Crystal & Symmetry & Method & Remark & Volume [Å³/atom] & measured \\
\hline
delafossite PtCoO$_2$ & - & PBEsol & - & 10.1 & - \\
monoclinic S1 Se3 W2 & Cm & PBE+D3(BJ) & - & 19.3 & - \\
orthorhombic As1 Ba2 Bi1 Zn1 & Ima2 & PBE & - & 34.8 & - \\
La2ScAlO6 & Cm & PBEsol & - & 15.0 & - \\
Ruddlesden-Popper Sr$_2$ZrO$_4$ & - & PBEsol & - & 15.3 & - \\
monoclinic N2 Si1 Zn1 & P2$_1$/c & PET-MAD-S 1.6 (machine-learned potential) & - & 10.8 & - \\
PdNiSi2 & Pmc21 & PBEsol & - & 13.2 & - \\
rhombohedral Ag1 Cu3 O2 & R$\bar{3}$m & MACE-MPA-0 (machine-learned potential) & - & 14.5 & - \\
orthorhombic Au1 Pd1 Sn8 & C222 & PET-OMAD-S (machine-learned potential) & - & 24.1 & - \\
wurtzite CdS & P63mc & PBEsol & - & 24.6 & volume 25.12 Å³/atom (diffraction) \\
Sr2ZnWO6 & Fm-3m & r²SCAN & - & 12.6 & volume 12.59 Å³/atom (diffraction) \\
cubic CaZrO$_3$ & - & MACE-MPA-0+D3(BJ) (machine-learned potential) & - & 14.2 & volume 12.99 Å³/atom (diffraction) \\
orthorhombic Hf1 O6 Pb2 Sn1 & Amm2 & MACE-MPA-0 (machine-learned potential) & - & 14.4 & - \\
demicheleite-(Cl) (BiSCl) & - & MACE-MPA-0+D3(BJ) (machine-learned potential) & doubtful: it relaxed to a cell whose proportions differ from the given one's by over 8% & 26.3 & volume 25.79 Å³/atom (diffraction) \\
cubic C1 Hf4 N3 & Pm$\bar{3}$m & CHGNet 0.3.0 (machine-learned potential) & - & 11.9 & - \\
monoclinic C1 Mg1 N2 & C2/m & PET-MAD-S 1.6 (machine-learned potential) & - & 10.9 & - \\
rhombohedral Sb1 Sc1 Se2 Te1 & R3m & PBE+D3(BJ) & - & 26.2 & - \\
tetragonal Ba2 O1 S1 & P4/mmm & MACE-MPA-0 (machine-learned potential) & - & 28.3 & - \\
VSn2S3Se3 & Cm & LDA & doubtful & 21.9 & - \\
orthorhombic Ni1 Si1 & Pmmn & RPBE & - & 11.9 & Ni1 Si1 (Pnma): volume 12.10 Å³/atom (diffraction) \\
hexagonal N2 Nb1 Ta1 & P$\bar{6}$m2 & PBE & - & 10.7 & - \\
beta-CuCl & - & PBEsol & - & 18.7 & volume 21.25 Å³/atom (diffraction) \\
tetragonal Mg1 O2 Zn1 & P4/mmm & SevenNet-l3i5+D3(BJ) (machine-learned potential) & - & 9.7 & - \\
ScNbSiGe & Pmc21 & MACE-MPA-0 (machine-learned potential) & - & 17.0 & - \\